We ran vdW-DF3-opt2 on Ta2Co2Ag (P4/mbm) and found that its volume is 14.5 Å³/atom.
When AlCu7 (P2/m) is calculated with EAM (force field), the volume is 12.4 Å³/atom.
When TaRe2Ga (P4/mmm) is calculated with v2-sregTM, the density of states within about 0.2 eV of the Fermi level is 0.781 states/eV per atom and the mean Fermi velocity is 4.458 10⁵ m/s.
When zinc(II) oxide (P3m1) (+1.2% uniaxial strain parallel to [11-20]) is calculated with GGA-PBEsol, the volume is 11.9 Å³/atom. As measured, unstrained ZnO (P63mc) has a volume of 11.80 Å³/atom (diffraction).
When ordered Mg0.25Zn0.75Se0.125S0.125Te0.75 (Cm) (same cell size and shape as Cd2Zn6SeSTe6) is calculated with GGA-PBEsol, the hole mass (harmonic mean over directions) is 0.230 m_e.
We ran r2SCAN meta-GGA on Sr2RhFeGe2 (P-4m2) and found that its density of states within about 0.2 eV of the Fermi level is 0.668 states/eV per atom.
We ran GGA-PBEsol on orthorhombic tridymite (silicon dioxide) (C222_1) (+2% strain along the [100] axis, no transverse cell relaxation) (remark: doubtful) and found that its hole mass (harmonic mean over directions) is 2.296 m_e.
We ran GGA-PBEsol on Bi2GaS4I (C2/m) and found that its volume is 25.9 Å³/atom.
When ZrCoGe (Pnma) ((001)-plane biaxial strain: +1%) is calculated with MACE-MPA-0 (machine-learned potential), the energy relative to the unstrained cell is 2.230 meV/atom and the mean in-plane stress, positive in tension is 2.240 GPa.
We ran GAM on Hf2Pd3Au4 (C2/m) (+2.4% uniaxial strain along [010], other dimensions held) and found that its computed band gap is 0.00 eV.
When In2Se5 (Cc) (-3% strain along the [100] axis, no transverse cell relaxation) is calculated with HSE06+D3(BJ), the computed smallest direct gap is 2.101 eV.
We ran rVV10 on ordered GaSe0.625S0.375 (P3m1) (external pressure of 1 GPa) and found that its computed smallest direct gap is 0.507 eV.
When a two-dimensional crystal of HfSSe (same cell size and shape as TaSSe) is calculated with r2SCAN meta-GGA, the electron affinity is 5.59 eV.
When HfSiGe2O8 (C2/m) (C2/m site ordering, fraction of unlike pairs = 33%) is calculated with GGA-PBEsol, the energy of formation is -2.33 eV/atom.
When Ti4Ru2NiAl9 (P4mm) (+2% uniaxial strain parallel to [001]) is calculated with HSE06 hybrid DFT, the density of states within about 0.4 eV of the Fermi level is 0.489 states/eV per atom, the energy relative to the unstrained cell is 2.355 meV/atom and the uniaxial stress, positive in tension is 2.537 GPa.
We ran SevenNet-0 (machine-learned potential) on Mo8Pd (I4/mmm) and found that its elastic constant C44 is 37.57 GPa, its Poisson's ratio (Hill average) is 0.433, its longitudinal speed of sound in a polycrystal is 5.264 km/s, its transverse speed of sound in a polycrystal is 1.803 km/s and its elastic Debye temperature is 243.2 K.
When AcMnTeO6 (P-31c) is calculated with GGA-PBEsol (remark: doubtful: the average over energy may be far from the value at the Fermi level itself, and can even change the other way), the density of states within about 0.4 eV of the Fermi level is 0.334 states/eV per atom.
We ran r²SCAN+rVV10 on Zr4MnPd3 (P4/mmm) and found that its volume is 17.7 Å³/atom.
We ran HSE06 hybrid DFT on Ga6PAs5 (C2) (+3% uniaxial strain parallel to [100]) and found that its mean electron mass is 0.06 m_e.
When NbMoC2 (P-6m2) is calculated with HSE06 hybrid DFT (remark: doubtful: it includes the strain energy of another functional's geometry), the energy relative to the P-62m order is -16.34 meV/atom.
When GaAl3P4 (Amm2) is calculated with GFN1-xTB (tight binding), the volume is 21.7 Å³/atom.
We ran OFR2 on VPd2Ge (I4/mmm) (remark: not the ground state) and found that its net moment is 0.30 μB/atom.
When Pd5Pt4 (C2/m) is calculated with PET-OMAD-S (machine-learned potential), the bulk modulus is 235 GPa.
We ran r2SCAN meta-GGA on Ag3BiSe4 (Pmn2_1) and found that its density is 6.229 g/cm³, its mean distance to the nearest neighbour is 2.624 Å, its lattice constant a is 8.521 Å, its lattice constant b is 7.486 Å, its lattice constant c is 7.092 Å and its shortest distance from Bi to another atom is 2.683 Å.
When La2ScGaO6 (C2/m) (same cell size and shape as La2ScAlO6) is calculated with evGW0@r²SCAN, the computed band gap is 5.95 eV.
When CuHg2GaTe4 (I-4) is calculated with MACE-MPA-0 (machine-learned potential), the shear modulus (Hill average) is 15.77 GPa, the Young's modulus (Hill average) is 41.61 GPa, the elastic constant C11 is 51.08 GPa, the elastic constant C12 is 32.23 GPa, the elastic constant C13 is 32.30 GPa and the elastic constant C33 is 50.48 GPa.
We ran HSE06 hybrid DFT on LiSc2CSn (P4/mmm) and found that its density of states within about 0.2 eV of the Fermi level is 0.290 states/eV per atom.
When Sr2CN2H2 (P-3m1) is calculated with optB86b-vdW, the computed band gap is 3.02 eV.
When ordered MoTe1.75Se0.25 (Cm) ((100)-plane biaxial strain: -3.6%) is calculated with HSE06@PBE, the computed band gap is 1.01 eV.
When C3H20N4S10 (Fmm2) is calculated with r²SCAN+D3(BJ), the volume is 13.5 Å³/atom.
When tantalum(IV) sulfide (Pa-3) is calculated with MS-PBEl (remark: doubtful: it includes the strain energy of another functional's geometry), the energy of formation is -0.46 eV/atom. As measured, TaS2 (phase not stated) has a formation enthalpy of -354 kJ/mol (298.15 K).
We ran vdW-DF-cx on BiSb2Te3 (P-3m1) and found that its volume is 32.7 Å³/atom.